Computed values

Crystal & Symmetry & Case & Theory & Remark & E_vac − EF [eV] & experimental value \\
\hline
ScBiSb2Te6 & - & substitutional Ge on the Sb site (site 1 of 2) in a sheet, 1 in every 4 substituted & DFT-PBE & doubtful & 4.80 & - \\
hcp Au & P63/mmc & (0001) surface, 17.0 Å film & DFT-PBE & doubtful: the k-mesh, or the interpolation on it, may be too coarse & 5.25 & Au (phase not stated): work function 5.1 eV (clean surface in vacuum) \\
Li2PtSb & F-43m & (110) surface, 9.0 Å film & DFT-PBE & - & 4.00 & - \\
ordered Ta0.5Nb0.5C & P-6m2, hexagonal & (11-20) slab, thickness t = 6.1 Å & DFT-PBEsol & - & 3.84 & - \\
PdNi & R-3m & (11-20) surface, 5.3 Å film & DFT-PBEsol & - & 4.79 & - \\
LiAg2 & P-3m1 & (0001) surface, 13.6 Å film & DFT-PBE & - & 3.98 & - \\
hcp K & P63/mmc & (0001) surface, 11.7 Å film & PBE+D3(BJ) & - & 2.44 & K (phase not stated): work function 2.3 eV (polycrystal or average over low-index faces) \\
RuNi & R-3m, rhombohedral & (11-20) slab, thickness t = 5.2 Å & DFT-PBEsol & - & 4.65 & - \\
tantalum disulfide (TaS2) & R-3m, rhombohedral & 2D sheet, layer count 1 & DFT (LDA) & - & 5.31 & TaS2 (P63/mmc): work function 5.6 eV \\
NbWS2Se2 & Cm, monoclinic & 2D sheet, 2-layer-thick film & DFT (LDA) & doubtful & 5.83 & - \\
1T-chromium ditelluride & - & 2D sheet, 3-layer-thick film & rVV10 & - & 5.32 & - \\
Ti2ZnSi & Pmmm, orthorhombic & (110) slab, thickness t = 4.5 Å & DFT-PBE & - & 4.50 & - \\
bcc iron & - & (001) slab, thickness t = 11.2 Å & DFT-PBEsol & - & 4.02 & work function 4.67 eV ((001) face) \\
FeB-type YNi & Pnma & (010) surface, 4.1 Å film & DFT-PBE & doubtful & 3.14 & - \\
HfTiN & Pmn21 & (100) surface, 7.8 Å film & DFT-PBE & - & 3.28 & - \\
InPbTe2 & P4/mmm, tetragonal & (110) slab, thickness t = 6.3 Å & DFT-PBEsol & - & 4.23 & - \\
Y3Au2 & P4/mbm, tetragonal & (100) slab, thickness t = 8.0 Å & DFT (r2SCAN) & - & 3.48 & - \\
titanium (Ti) & - & (0001)-oriented film, approximately 9 Å thick, with Ta on the outermost Ti sites & DFT-PBE & - & 4.95 & - \\
Fe3Ni2 & C2/m & (001) surface, 11.0 Å film & DFT-PBE & - & 4.61 & - \\
ordered ReSi0.5Ge0.5 & P21, monoclinic & (100) slab, thickness t = 4.8 Å & DFT-PBEsol & - & 4.81 & - \\
aluminum antimonide (AlSb) & Cmcm, orthorhombic & (110) slab, thickness t = 4.2 Å & DFT-PBEsol & - & 5.02 & AlSb (F-43m): work function 4.86 eV (single crystal, (110) face, 300 K) \\
Pt2GeSi & Pmn21 & (100) surface, 5.5 Å film & DFT-PBE & - & 4.74 & - \\
lithium metal (Li) & - & (110)-oriented film, ~7 Å thick & DFT-PBE & - & 3.34 & - \\
L12 NbCo3 & Pm-3m & (111) surface, 10.3 Å film & DFT-PBEsol & - & 4.98 & - \\